First-principles data

Q: What does PET-MAD-S 1.6 (machine-learned potential) give for FeB-type HfSi?
A: The volume is 16.9 Å³/atom.
Experiment gives HfSi (Pnma) a volume of 16.97 Å³/atom (diffraction).

Q: What does PBEsol give for hexagonal Ga2AuBi3 (space group P6/mmm)?
A: The volume is 24.8 Å³/atom.

Task: estimate the r2SCAN result for cubic MgTiAgTl (space group F-43m).
Answer: volume 19.2 Å³/atom

Task: estimate the r2SCAN result for tetragonal SnSiC2 (space group P-4m2).
Answer: volume 13.0 Å³/atom

Task: estimate the PET-OMat-S (machine-learned potential) result for monoclinic CoPtNi2Si4 (space group P21/m).
Answer: volume 12.9 Å³/atom

Q: What does PBEsol give for cubic CdS (space group F-43m)?
A: The volume is 24.8 Å³/atom.
In the lab, CdS (F-43m) shows a volume of 24.81 Å³/atom (diffraction).

Task: estimate the r2SCAN result for K2TaAsO6 (space group Fm-3m).
Answer: volume 11.4 Å³/atom

Q: What does PBEsol give for C14 ZrMn2?
A: The volume is 13.8 Å³/atom.

Task: estimate the PET-OMAD-S (machine-learned potential) result for VMo3 (space group Cmmm).
Answer: volume 14.7 Å³/atom

Task: estimate the rigid-ion Morse (force field) result for rhombohedral BaSrTi2O6 (space group R3m) (remark: doubtful).
Answer: volume 12.5 Å³/atom

Q: What does PBE give for trigonal TaMoCN (space group P3m1)?
A: The volume is 10.8 Å³/atom.

Q: What does LDA give for α-GaPO4 (space group P3121)?
A: The volume is 12.3 Å³/atom.
Experiment gives it a volume of 12.74 Å³/atom (293 K, diffraction).

Q: What does PBEsol give for orthorhombic CrB?
A: The volume is 8.1 Å³/atom.
Experimentally, it has a volume of 8.55 Å³/atom (diffraction).

Q: What does LDA give for trigonal InAlN2 (space group P3m1)?
A: The volume is 12.7 Å³/atom.

Task: estimate the rigid-ion Morse (force field) result for Cu2O (space group Pn-3m).
Answer: volume 13.0 Å³/atom
When Cu2O (Pn-3m) is measured, the volume is 12.97 Å³/atom (diffraction).

Task: estimate the PET-MAD-S 1.6 (machine-learned potential) result for In2GaB3N3P3 (space group P31m).
Answer: volume 13.1 Å³/atom

Q: What does r2SCAN give for orthorhombic FeNiB2 (space group Pmn21)?
A: The volume is 7.7 Å³/atom.

Task: estimate the r2SCAN result for D024 ThPd3.
Answer: volume 18.5 Å³/atom

Task: estimate the SevenNet-l3i5 (machine-learned potential) result for InGaAl2N4 (space group P4mm).
Answer: volume 10.7 Å³/atom

Task: estimate the SevenNet-l3i5 (machine-learned potential) result for alpha-Ga2O3 (space group R-3c).
Answer: volume 10.1 Å³/atom
In the lab, Ga2O3 (C2/m) shows a volume of 10.44 Å³/atom (273 K, diffraction).

Task: estimate the PBEsol result for orthorhombic AuIn2Sn2 (space group Fmm2).
Answer: volume 23.9 Å³/atom

Q: What does MEAM (force field) give for Bh CoPt (space group P-6m2)?
A: The volume is 13.6 Å³/atom.
Experimentally, CoPt (P4/mmm) has a volume of 13.34 Å³/atom (diffraction).

Q: What does SevenNet-0 (machine-learned potential) give for rhombohedral SnGe3 (space group R3m)?
A: The volume is 26.9 Å³/atom.

Task: estimate the PBE result for orthorhombic LaTaO4.
Answer: volume 14.1 Å³/atom
In experiments on it, the volume is 13.70 Å³/atom (diffraction).